We ran GGA-PBEsol on VCuKN₂ in P-4m2 (+2% uniaxial strain along [110], other dimensions held) and found that its mean distance to the nearest neighbour is 2.144 Å, its shortest distance from V to its first shell of neighbours is 1.982 Å and its longest distance from V to its first shell of neighbours is 1.982 Å.

We ran GLLB-SC on aluminum phosphate in I-4 (-0.75% biaxial strain in the (001) plane) and found that its electron effective mass is 0.60 electron masses.

When In4AlP5 in Cm (-2.25% uniaxial strain along [010], other dimensions held) is calculated with PBEsol+D3(BJ), the calculated band gap is 1.17 eV. In experiments on Al0.2In0.8P (P63mc), the band gap is 1.8 eV (nanostructure, 300 K, broad cathodoluminescence peak assigned to the shell).

When VNi₂Sb in Fm-3m (on the lattice of Ni2MnSb) is calculated with r2SCAN meta-GGA, the density of states within about 0.2 eV of the Fermi level is 0.848 states/eV per atom, the mean Fermi velocity is 2.454 10⁵ m/s, the spin polarisation near the Fermi level is 44.30 % and the largest spin moment on one atom is 2.015 μB.